Simulation summary

Task: estimate the PBE0 result for K2Au2SnS4 in P-1 (remark: it relaxed far from the starting structure).
Answer: lattice constant a 7.910 Å, lattice constant b 10.053 Å, lattice constant c 10.693 Å, cell angle α 57.75 degrees, cell angle β 67.16 degrees and cell angle γ 54.16 degrees

Task: estimate the revPBE+D3 result for Ba3Bi2TeO9 in P-3c1.
Answer: volume 16.6 Å³/atom
When it is measured, the volume is 16.41 Å³/atom (diffraction).

Task: estimate the OFR2 result for Heusler Co2FeGe in Fm-3m.
Answer: spin moment of Co 1.47 μB and spin moment of Fe 2.96 μB
In experiments on it, the ordered moment is 2.56 μB (for Fe, 5 K, powder neutron diffraction).

Q: What does r2SCAN0 give for CsCl-type HfRu?
A: The net moment is 0.00 μB/atom.

Task: estimate the revPBE result for matlockite-type SrClF in P4/nmm.
Answer: bulk modulus 40 GPa
Experimentally, it has a bulk modulus of 61 GPa.

Task: estimate the BEEF-vdW result for rock-salt EuSe in Fm-3m.
Answer: TO phonon at Γ 120 cm⁻¹
In experiments on EuSe (Fm-3m), the zone-centre TO phonon is 127.8 cm⁻¹ (cubic, 300 K, IR measurement).

Q: What does B3LYP give for holmium diboride in P6/mmm?
A: The volume is 12.1 Å³/atom.
In the lab, it shows a volume of 11.85 Å³/atom (diffraction).

Task: estimate the DFT (PBEsol) result for TmAu3 in Pmmn.
Answer: volume 18.6 Å³/atom
In experiments on it, the volume is 18.83 Å³/atom (diffraction).

Q: What does RPBE give for BaFeF4 in Cmc2_1?
A: The electronic permittivity is 2.59.

Q: What does B3LYP give for CsCl-type CsBr in Pm-3m?
A: The static permittivity is 9.9.
Experimentally, it has a static permittivity of 6.66 (290 K).

Task: estimate the r2SCAN0 result for chalcocyanite (copper(II) sulfate).
Answer: spin moment of Cu 0.83 μB
Experiment gives it an ordered moment of 0.8 μB (CuSO4 type, for Cu, neutron diffraction).

Q: What does optB88-vdW give for α-Li2IrO3 in C2/m?
A: The energy of formation is -1.61 eV/atom.